Q: What does HSE06 hybrid DFT give for Sc3Zn2Ga (space group P-3m1) (-0.8% biaxial strain in the (0001) plane) (remark: without LO-TO splitting)?
A: The maximum zone-center phonon frequency (no LO-TO splitting) is 242 cm^-1.

Q: What does HSE06 hybrid DFT give for Co2Si (space group #194) (remark: without LO-TO splitting)?
A: The maximum zone-center phonon frequency (no LO-TO splitting) is 429 cm^-1.

Task: estimate the PBE0 result for Bi2O2Se (space group #139) (remark: without LO-TO splitting).
Answer: maximum zone-center phonon frequency (no LO-TO splitting) 439 cm^-1

Task: estimate the HSE06 hybrid DFT result for CuAuSr2 (space group #225) (remark: without LO-TO splitting).
Answer: maximum zone-center phonon frequency (no LO-TO splitting) 129 cm^-1

Task: estimate the MACE-MPA-0 (machine-learned potential) result for D022-GaMn3 (remark: without LO-TO splitting).
Answer: maximum zone-center phonon frequency (no LO-TO splitting) 217 cm^-1

Task: estimate the r2SCAN meta-GGA result for Ga3InP3Sb (space group #6) (remark: without LO-TO splitting).
Answer: maximum zone-center phonon frequency (no LO-TO splitting) 347 cm^-1

Task: estimate the r2SCAN meta-GGA result for ordered ZnSe0.5Te0.5 (space group #156) (remark: without LO-TO splitting).
Answer: maximum zone-center phonon frequency (no LO-TO splitting) 231 cm^-1

Task: estimate the HSE06 hybrid DFT result for ordered Mg0.5Cd0.5Se (space group #115) (remark: without LO-TO splitting).
Answer: maximum zone-center phonon frequency (no LO-TO splitting) 313 cm^-1

Q: What does HSE06 hybrid DFT give for scheelite-type CaMoO4 (space group I41/a) (+3% uniaxial strain along [110]) (remark: without LO-TO splitting)?
A: The maximum zone-center phonon frequency (no LO-TO splitting) is 924 cm^-1.
In the lab, unstrained CaMoO4 (I41/a) shows a highest zone-centre phonon of 877 cm⁻¹ (Raman spectroscopy).

Q: What does PET-OMat-S+D3(BJ) (machine-learned potential) give for B3PSb2 (space group #156) (remark: without LO-TO splitting)?
A: The maximum zone-center phonon frequency (no LO-TO splitting) is 743 cm^-1.

Q: What does r2SCAN meta-GGA give for Li3PSSe3 (space group #8) (remark: without LO-TO splitting)?
A: The maximum zone-center phonon frequency (no LO-TO splitting) is 512 cm^-1.

Q: What does PET-OMAD-S (machine-learned potential) give for La3PAs2 (space group #71) (remark: without LO-TO splitting)?
A: The maximum zone-center phonon frequency (no LO-TO splitting) is 207 cm^-1.

Q: What does rigid-ion Morse (force field) give for TiO2 (space group #33) (remark: without LO-TO splitting)?
A: The maximum zone-center phonon frequency (no LO-TO splitting) is 984 cm^-1.
Experiment gives TiO2 (rutile, P42/mnm) a highest zone-centre phonon of 826 cm⁻¹ (Raman-active B2g mode).

Q: What does r2SCAN meta-GGA give for Pb2SnCGe2 (space group #119) (remark: without LO-TO splitting)?
A: The maximum zone-center phonon frequency (no LO-TO splitting) is 414 cm^-1.

Task: estimate the r2SCAN meta-GGA result for LaY2NC2 (space group P-3m1) (remark: without LO-TO splitting).
Answer: maximum zone-center phonon frequency (no LO-TO splitting) 475 cm^-1

Task: estimate the r2SCAN meta-GGA result for Zn3Hg2Se4Te (space group #160) (+1% biaxial strain in (0001), no Poisson relaxation) (remark: without LO-TO splitting).
Answer: maximum zone-center phonon frequency (no LO-TO splitting) 224 cm^-1